formula, symmetry, case, theory, remark, result, experiment
Ir4MgTi2Zn, I4/mmm, -, MS1, -, "near-Fermi-level density of states (DOS, window half-width ≈ 0.2 eV) 0.112 states/eV per atom", -
BiCZr6, R-3, -, SevenNet-0 (machine-learned potential), -, minimum optical phonon frequency ω_min at the Γ point (imaginary modes negative) 58.15 cm⁻¹, -
C5H5Br2N, Pca2_1, pressurized to 4.5 GPa, rVV10, -, mean atomic volume 11 A^3/atom, "C5H5Br2N (Pca21) at ambient pressure: volume 13.58 Å³/atom (297 K, diffraction)"
Au3Ga4Sr2Zn, P-4m2, -, AM05, doubtful: it includes the strain energy of another functional's geometry, formation enthalpy -0.5 eV per atom, -
FeSb2O6, P-31m, P-31m order with 33% unlike pairs, r2SCAN, -, formation enthalpy -1.5 eV per atom, -
Au2SbSn, P4/mmm, [110] axis strained uniaxially by -1.6%, MS-PBEl, -, mean atomic volume 22 A^3/atom, -
Al2CS, I-42d, -, PBEsol, -, stiffness matrix element C33 169.6 GPa; stiffness matrix element C44 94.20 GPa; VRH Poisson's ratio 0.260; polycrystalline P-wave velocity 8.765 km s⁻¹; polycrystalline shear wave velocity 4.991 km s⁻¹; elastic-constant Debye temperature TD 667.0 K, -
LiNbO3-type magnesium metatitanate, -, -, r2SCAN, doubtful, electron effective mass 1.93 mₑ, -
carbon dioxide, Pbcn, -, r2SCAN+D3(BJ), doubtful, hole effective mass (harmonic mean over directions) 3.277 mₑ, -
GaIn2P3, Immm, -, r2SCAN, -, mean atomic volume 19 A^3/atom, -
Mo4N3, C2/m, -, PET-MAD-S 1.6 (machine-learned potential), -, bulk modulus B0 290 GPa, -
BaCa2InO4F, I4/mcm, -, SevenNet-0 (machine-learned potential), -, stiffness matrix element C44 38.80 GPa; VRH Poisson's ratio 0.275; polycrystalline P-wave velocity 5.218 km s⁻¹; polycrystalline shear wave velocity 2.907 km s⁻¹; elastic-constant Debye temperature TD 387.9 K, -
SnZn3, Pm-3m, -, r2SCAN, -, "near-Fermi-level density of states (DOS, window half-width ≈ 0.2 eV) 0.335 states/eV per atom; stiffness matrix element C11 110.3 GPa; stiffness matrix element C12 49.04 GPa; stiffness matrix element C44 -0.04 GPa", -
4Hb-TaSe2, P63/mmc, -, TM, -, "near-Fermi-level density of states (DOS, window half-width ≈ 0.4 eV) 0.547 states/eV per atom", -
FrMnSb, P4/nmm, -, PBEsol, -, formation enthalpy -0.1 eV per atom, -
YNiPb2, Cmcm, -, PBEsol, -, "near-Fermi-level density of states (DOS, window half-width ≈ 0.2 eV) 0.486 states/eV per atom", -
Co5Hf4Zr, P4/mmm, -, PET-OMat-S (machine-learned potential), -, polycrystalline shear modulus in the Voigt-Reuss-Hill approximation 56.57 GPa; aggregate Young's modulus Y (VRH) 149.4 GPa; stiffness matrix element C11 221.2 GPa; stiffness matrix element C12 92.94 GPa; stiffness matrix element C13 99.03 GPa; stiffness matrix element C33 225.4 GPa, -
LaSn2BiO6, R-3, +1% uniaxial strain along [11-20], PET-OMAD-S (machine-learned potential), -, energy relative to the unstrained structure 0.108 meV/atom; uniaxial stress (tension positive) 0.427 GPa, -
Ca2FNiO3, P4/nmm, -, r2SCAN, -, "near-Fermi-level density of states (DOS, window half-width ≈ 0.4 eV) 0.171 states/eV per atom; spin polarization near EF 63.14 %; polycrystalline shear modulus in the Voigt-Reuss-Hill approximation 54.18 GPa; aggregate Young's modulus Y (VRH) 142.9 GPa; stiffness matrix element C11 221.1 GPa; stiffness matrix element C12 86.79 GPa", -
MnAlGe, Pmmn, spins 90° spiral, HSE06, -, theoretical energy band gap 0.0 eV, "MnAlGe (P4/nmm): band gap 0 eV (metallic, no gap)"
wolframite-type scandium tantalate, P2/c, -, PBEsol, -, mean atomic volume 12 A^3/atom, -
cadmium(II) oxide, Fm-3m, biaxially strained by -1% in the (110) plane, r2SCAN-L, -, "near-Fermi-level density of states (DOS, window half-width ≈ 0.2 eV) 0.160 states/eV per atom; Fermi-surface average of vF 1.958 10⁵ m/s; energy relative to the unstrained structure 1.838 meV/atom; average in-plane stress (tensile positive) -2.060 GPa", -
CrO6Sn2, P4_2/mnm, -, PBEsol, -, mean atomic volume 11 A^3/atom, -
HfS8SnTi2, P3m1, pressurized to 1 GPa, r2SCAN+D3(BJ), -, hole effective mass (harmonic mean over directions) 0.904 mₑ, -